Simulation summary

crystal  symmetry  functional  remark  result  experimental value
Y4C7  P21/c  HSE  -  computed smallest direct gap 1.23 eV; computed electronic band gap Eg with SOC included 1.18 eV  -
Ba2MgC6O6N6  R-3  HSE  -  computed smallest direct gap 5.75 eV; mass density 3.78 g/cc  -
NBT (NaBiTi2O6)  R3  r2SCANh  -  computed smallest direct gap 4.05 eV; computed electronic band gap Eg with SOC included 3.69 eV; mass density 6.04 g/cc; decomposition energy (negative if stable) 13 meV per atom  Bi0.5Na0.5TiO3 (rhombohedral perovskite, R3c): band gap 3.07 eV (powder, UV-vis absorption); Na0.5Bi0.5TiO3 (alloy, rhombohedral perovskite, R3c): density 6.01 g/cm³ (ceramic, X-ray density, powder XRD Rietveld)
RbGdTi2O6  Cmc21  HSE  -  computed smallest direct gap 4.51 eV; computed electronic band gap Eg with SOC included 4.51 eV; mass density 5.62 g/cc; decomposition energy (negative if stable) 81 meV per atom  -
GaAlN2  P3m1  HSE  -  computed smallest direct gap 4.20 eV; computed electronic band gap Eg with SOC included 4.19 eV  -
ScTaO4  I41/a  r2SCANh  -  computed smallest direct gap 4.06 eV; mass density 6.80 g/cc; decomposition energy (negative if stable) 28 meV per atom  -
Li2CaTiO4  I-42m  HSE  -  computed smallest direct gap 6.40 eV; mass density 3.07 g/cc; decomposition energy (negative if stable) 15 meV per atom  -
Nb2VMoSe6  P6322  HSE  -  computed smallest direct gap 1.16 eV  -
sulvanite-type Cu3TaSe4  P-43m  HSE  -  computed smallest direct gap 3.02 eV  -
KNa4LiAlAs3  P-1  HSE  -  computed smallest direct gap 1.53 eV  -
SnSbSe2F  C2/m  HSE06+D3  -  computed smallest direct gap 1.11 eV; computed electronic band gap Eg with SOC included 1.05 eV; mass density 6.02 g/cc; decomposition energy (negative if stable) 38 meV per atom  -
sodium lanthanum oxide (NaLaO2)  I41/amd  HSE  -  computed smallest direct gap 4.74 eV; computed electronic band gap Eg with SOC included 4.63 eV  -
Tm2TeS2  Immm  HSE  4f levels left out  computed smallest direct gap 2.82 eV  -
IGZO (ZnInGaO4)  Imma  HSE  -  computed smallest direct gap 3.39 eV; mass density 6.46 g/cc; decomposition energy (negative if stable) 47 meV per atom  ZnInGaO4 (R-3m): band gap 3.27 eV (powder, optical gap); ZnInGaO4 (amorphous): density 5.9 g/cm³ (film, X-ray reflectivity)
NaPrFeAlO6  P21/m  r2SCANh  4f levels left out  computed smallest direct gap 1.67 eV  -
zinc-blende GaAs  F-43m  HSE  -  computed smallest direct gap 1.45 eV; computed electronic band gap Eg with SOC included 1.33 eV  band gap 1.43 eV (bulk), band gap 1.42 eV (300 K, bulk)
Ag2ZnSiTe4  Pc  HSE  -  computed smallest direct gap 1.64 eV  -
HgNb2O6  Pbcn  HSE  -  computed smallest direct gap 4.08 eV; computed electronic band gap Eg with SOC included 3.98 eV  -
Mg2SnTa2O9  R-3c  HSE  -  computed smallest direct gap 5.46 eV; computed electronic band gap Eg with SOC included 5.45 eV; mass density 7.03 g/cc; decomposition energy (negative if stable) 62 meV per atom  -
Ni2Cr2Ge2O9  P-3c1  r2SCAN+U  -  computed smallest direct gap 3.10 eV; computed electronic band gap Eg with SOC included 2.72 eV  -
BiTa3Se6  P63/mcm  HSE  -  computed smallest direct gap 0.46 eV; mass density 8.73 g/cc; decomposition energy (negative if stable) 51 meV per atom  -
Ca2GeSe3  P-3m1  HSE  -  computed smallest direct gap 2.16 eV; computed electronic band gap Eg with SOC included 2.12 eV  -
Ag2CuAsSe4  I-42m  HSE  -  computed smallest direct gap 0.39 eV; computed electronic band gap Eg with SOC included 0.30 eV; mass density 5.62 g/cc; decomposition energy (negative if stable) 39 meV per atom  -
NaLiSi2  C2/c  HSE  -  computed smallest direct gap 1.12 eV  -